Calculated properties

Task: estimate the PBEsol result for BaSnO3 in Imma (relaxed from Imma).
Answer: ΔE_f -2.3 eV/atom

Q: What does SevenNet-0 (machine-learned potential) give for La2TiInO6 in P4/mmm?
A: The ΔE_f is -2.7 eV/atom.

Q: What does MACE-MPA-0 (machine-learned potential) give for MgZnGe2O6 in Cm?
A: The ΔE_f is -1.8 eV/atom.

Q: What does revPBE give for ScNbO4 in P-4m2 (remark: doubtful: it includes the strain energy of another functional's geometry)?
A: The ΔE_f is -2.8 eV/atom.

Task: estimate the LDA result for cubic perovskite YAlO3.
Answer: ΔE_f -3.7 eV/atom
As measured, YAlO3 (perovskite, Pnma) has a formation enthalpy of -1813.4 kJ/mol, or -3.7589 eV/atom (298 K).

Q: What does r2SCAN give for Cd3F2Br4 in I4/mmm?
A: The ΔE_f is -1.5 eV/atom.

Task: estimate the rev-vdW-DF2 result for Ge2NCl in Pmn2_1.
Answer: ΔE_f -0.3 eV/atom

Task: estimate the PBE result for ordered WSe0.5Te1.5 in P3m1 (remark: doubtful: it includes the strain energy of another functional's geometry).
Answer: ΔE_f -0.2 eV/atom

Task: estimate the MS2 result for NbW2TiSe8 in Pmm2 (remark: doubtful: it includes the strain energy of another functional's geometry).
Answer: ΔE_f -0.7 eV/atom

Q: What does PBE give for WReO6 in Fm-3m?
A: The ΔE_f is -1.9 eV/atom.

Task: estimate the LDA result for Na2OsBr6 in Fm-3m (remark: doubtful).
Answer: ΔE_f -1.0 eV/atom

Q: What does PBE give for InGa2P2Sb in Imm2 (remark: doubtful: it includes the strain energy of another functional's geometry)?
A: The ΔE_f is -0.2 eV/atom.

Task: estimate the PBE result for ordered Hf0.5Zr0.5C in P4/mmm.
Answer: ΔE_f -1.0 eV/atom

Q: What does PET-MAD-S 1.6 (machine-learned potential) give for Sr3Zr3Sn2C2 in P-4m2?
A: The ΔE_f is -0.3 eV/atom.

Q: What does r2SCAN+D3(BJ) give for ordered Hf0.25Zr0.75S2 in P-4m2?
A: The ΔE_f is -1.7 eV/atom.

Q: What does PBE give for HfNb5C5 in Cm?
A: The ΔE_f is -0.8 eV/atom.

Q: What does PBEsol give for CrTaN2 in P4/mmm (spins ferromagnetic) (remark: doubtful: it includes the strain energy of another functional's geometry)?
A: The ΔE_f is -0.9 eV/atom.

Q: What does PBE give for B2 RhAl?
A: The ΔE_f is -1.0 eV/atom.
Measurements on RhAl (Pm-3m) find a formation enthalpy of -212.7 kJ/mol (powder, direct synthesis calorimetry).

Q: What does MACE-MPA-0 (machine-learned potential) give for Be3HgS2Te2 in R3m?
A: The ΔE_f is -0.4 eV/atom.

Task: estimate the SevenNet-l3i5 (machine-learned potential) result for ordered Hf0.4Zr0.6S2 in C2/m.
Answer: ΔE_f -1.3 eV/atom

Q: What does PBEsol give for Fe2Co4InSi in R-3m?
A: The ΔE_f is -0.2 eV/atom.

Q: What does PBE give for rutile (TiO2) (remark: doubtful: it includes the strain energy of another functional's geometry)?
A: The ΔE_f is -3.0 eV/atom.
Experimentally, TiO2 (P42/mnm) has a formation enthalpy of -3.26 eV/atom (rutile, 298.15 K).

Q: What does r2SCAN give for InAlO3 in C2/m?
A: The ΔE_f is -2.5 eV/atom.

Q: What does revTPSS give for PdPtSi2 in P21/m (remark: doubtful: it includes the strain energy of another functional's geometry)?
A: The ΔE_f is -0.6 eV/atom.